Simulation summary

| formula | space group | system | method | remark | result | observed |
|---|---|---|---|---|---|---|
| HfGe3O8 | C2/m | neutral H interstitial, 36-atom cell | r2SCAN | - | largest shift of a host atom 0.205 Å | - |
| double perovskite NbAlCa₂O₆ (010) surface | - | 5.4-Å-thick slab | r2SCAN+D3(BJ) | - | electron affinity 1.57 eV | - |
| rhombohedral intermetallic HfPd₄Al₃ | R3̄m, no. 166 | Ta_{Hf}, 1 of 4 replaced | rev-vdW-DF2 | doubtful: it includes the strain energy of another functional's geometry | substitution energy 1.57 eV | - |
| LaY3As4 | Cmmm | neutral As vacancy (next to 2 La and 4 Y), 48-atom cell, from the pure elements | HSE06 | doubtful: it includes the strain energy of another functional's geometry | formation energy 3.43 eV | - |
| tetragonal intermetallic BaCaZn (110) surface | P4/mmm, no. 123 | 5.5-Å-thick slab | r2SCAN+SOC | doubtful | density of states within about 0.2 eV of the Fermi level 1.062 states/eV per atom | - |
| tetragonal intermetallic TaCo₃ | I4/mmm, no. 139 | - | PBEsol | - | volume 11.8 Å³/atom | TaCo3 (Pm-3m): volume = 12.36 Å³/atom (diffraction) |
| monoclinic zirconium vanadium telluride (Zr₂VTe₆) | C2/m, no. 12 | nanosheet, layer number N = 1 | r2SCAN+D3(BJ) | - | theoretical band gap 0.00 eV | - |
| rock-salt MgSe | - | - | PBEsol | - | median energy of the optical transitions 5.418 eV | - |
| monoclinic Ti₈N₃O | C2/m, no. 12 | - | PBEsol+DMFT | - | largest lasting moment of a d shell in the paramagnet 0.128 μB; largest instantaneous moment of a d shell 1.553 μB | - |
| cubic intermetallic IrRhZnGa (110) surface | F4̄3m, no. 216 | 6.3-Å-thick slab | rev-vdW-DF2 | - | density of states within about 0.2 eV of the Fermi level 0.580 states/eV per atom | - |
| Sc2PdGa3 | P63/mmc | (10-10) surface, 13.7 Å film | SOGGA | - | theoretical band gap 0.00 eV | - |
| rhombohedral magnesium gallium nitride (Mg₆Ga₅N) | R3̄c, no. 167 | Al_{Ga} (10-fold site), 1 of 10 replaced | SOGGA | doubtful: it includes the strain energy of another functional's geometry | substitution energy 0.47 eV | - |
| trigonal titanium copper germanide (Ti₃Cu₄Ge₂) | P31m, no. 157 | neutral Cu_{Ti}, vs. pure elements, 27 atoms/cell | r2SCAN+rVV10 | - | formation energy 2.02 eV | - |
| rhombohedral intermetallic AgIn₁₂Bi₆ | R3̄, no. 148 | - | BEEF-vdW | - | theoretical band gap 0.00 eV | - |
| B2 PdAl | Pm-3m | Pt substituting for Al, 1 in 16 | TM | doubtful | substitution energy 0.56 eV | - |
| tetragonal intermetallic Mg₂Au₂Ag | P4/mbm, no. 127 | - | PBEsol | - | lowest optical phonon at the zone centre (negative if imaginary) 30.12 cm⁻¹ | - |